rock-salt SiC in Fm-3m, +2% biaxial strain in the (001) plane
functional: WC
average DOS within approximately ±0.2 eV of the Fermi level: 0.153 states/eV per atom
⟨vF⟩: 5.065 10⁵ m/s

Cs2LiInCl6 in R-3m, +0.8% biaxial strain in the (0001) plane
functional: PET-OMAD-S+D3(BJ) (machine-learned potential)
mean atomic volume: 26 Å³ per atom
experiment: unstrained Cs2LiInCl6 (R-3m): volume 28.02 Å³/atom (diffraction)

ordered Si3.5Ge0.5C3 in R3m, no. 160
functional: DFT (PBEsol)
remark: doubtful: it includes the strain energy of another functional's geometry
formation energy per atom: -0.1 eV/atom

LiNbNCl in P-6m2, no. 187
functional: WC
theoretical bandgap energy: 0.0 eV

L10 PdPt
functional: BLYP
Debye characteristic temperature from elastic data: 200.7 K

CsTlBr3 in Pm-3m, no. 221, -1.5% [110] uniaxial strain
functional: DFT (PBE)
mean atomic volume: 40 Å³ per atom

Sr4VNbO8 in Cmmm, no. 65
functional: PBE+U
net spin moment: 0.0 μB/atom

Tl2CdGeTe4 in I-42m, no. 121, -2% [001] uniaxial strain
functional: DFT (PBE)
lowest zone-center optical phonon frequency (negative if imaginary): 19.20 cm^-1

zinc blende ZnO, [001], [110] shear strain component = +1.8%
functional: DFT (LDA)
direction-averaged hole mass mh (harmonic mean): 0.355 m₀
energy relative to the unstrained structure: 0.759 meV per atom
shearing stress: 1.170 GPa
experiment: unstrained ZnO (wurtzite, P63mc): hole mass 0.59 m_e (single value)

CsGeI2Br in Pmmm, +2% biaxial strain in the (001) plane, other dimensions held
functional: DFT (PBE)
direction-averaged hole mass mh (harmonic mean): 0.436 m₀
energy relative to the unstrained structure: 4.251 meV per atom
mean in-plane normal stress in the tension-positive convention: 0.785 GPa

NbS2, nanosheet
functional: PET-OMat-S (machine-learned potential)
remark: without LO-TO splitting
ω_max(Γ): 374 cm^-1

Sr2TiRuO6 in P4/mcc, no. 124
functional: DFT (PBEsol)
theoretical bandgap energy: 0.0 eV

MgOsO3 in R-3
functional: MACE-MPA-0 (machine-learned potential)
lowest zone-center optical phonon frequency (negative if imaginary): -80.42 cm^-1

SbBN2 in P-6m2, no. 187
functional: DFT (LDA)
average DOS within approximately ±0.2 eV of the Fermi level: 0.413 states/eV per atom

ordered Mg0.5Cd0.25Zn0.25O in R3m, no. 160, under 4.5 GPa pressure
functional: PBE0
theoretical min. direct gap: 3.690 eV

CaCl2-type VO2
functional: DFT (PBE)
mean atomic volume: 10 Å³ per atom
experiment: VO2 (P21/c): volume 9.84 Å³/atom (diffraction)

MgMnSc2 in Pmm2, no. 25, under 8 GPa pressure
functional: DFT (PBEsol)
average DOS within approximately ±0.2 eV of the Fermi level: 1.058 states/eV per atom
near-EF spin polarization: -30.16 %
highest spin moment of any atom: 2.464 μ_B

SnSi in F-43m, -1.5% biaxial strain in the (111) plane
functional: PET-MAD-S 1.6+D3(BJ) (machine-learned potential)
mean atomic volume: 26 Å³ per atom

LuGa3 in Pm-3m, +4.5% uniaxial strain along [111], other dimensions held
functional: DFT (PBE)
average DOS within approximately ±0.2 eV of the Fermi level: 0.387 states/eV per atom
⟨vF⟩: 7.696 10⁵ m/s
energy relative to the unstrained structure: 13.98 meV per atom
axial stress under uniaxial loading (tensile positive): 4.600 GPa

CaSn2ZnSe4 in P4mm, no. 99
functional: rev-vdW-DF2
mean atomic volume: 26 Å³ per atom

CsCl-type LiAg, -1% [110] uniaxial strain
functional: PET-OMat-S (machine-learned potential)
energy relative to the unstrained structure: 0.136 meV per atom
axial stress under uniaxial loading (tensile positive): -0.232 GPa

Sn4Ge3C in P-43m, +1.2% uniaxial strain along [111]
functional: CHGNet 0.3.0 (machine-learned potential)
mean atomic volume: 26 Å³ per atom

rutile FeF2, +2% equibiaxial strain in (001), other strain components zero
functional: MACE-MPA-0 (machine-learned potential)
energy relative to the unstrained structure: 5.946 meV per atom
mean in-plane normal stress in the tension-positive convention: 3.389 GPa

ordered Sn0.25Si0.25Ge0.5 in P-4m2, no. 115
functional: MACE-MPA-0 (machine-learned potential)
mean atomic volume: 25 Å³ per atom

Ge8Si7C in Cm, -2.4% uniaxial strain along [001]
functional: GFN1-xTB (tight binding)
theoretical bandgap energy: 0.0 eV

NaAuBr2 in R-3m, at 2 GPa
functional: WC
theoretical bandgap energy: 0.9 eV

Pb3HfZr2O9 in Cmmm, no. 65
functional: MACE-MPA-0 (machine-learned potential)
mean atomic volume: 15 Å³ per atom

NaNbCl6, nanosheet
functional: DFT (PBEsol)
E_vac − E_CBM: 5.3 eV

KLaSn2O6 in Amm2, no. 38, +1% (010) biaxial strain
functional: DFT (PBE)
maximum distance from K to its first-shell neighbors: 3.148 Å
out-of-plane strain normal to (010): -0.614 %

K2NiF6 in Fm-3m
functional: DFT (PBEsol)
formation energy per atom: -2.4 eV/atom
experiment: formation enthalpy -1963 kJ/mol, or -2.261 eV per atom (at 298 K, by solution calorimetry)

AlBN2 in P-4m2, no. 115
functional: DFT (PBEsol)
CBM effective mass: 0.42 m₀

SiO2 in C2, no. 5, -2% [010] uniaxial strain
functional: non-SCC DFTB (tight binding)
energy relative to the unstrained structure: 1.540 meV per atom
axial stress under uniaxial loading (tensile positive): -1.494 GPa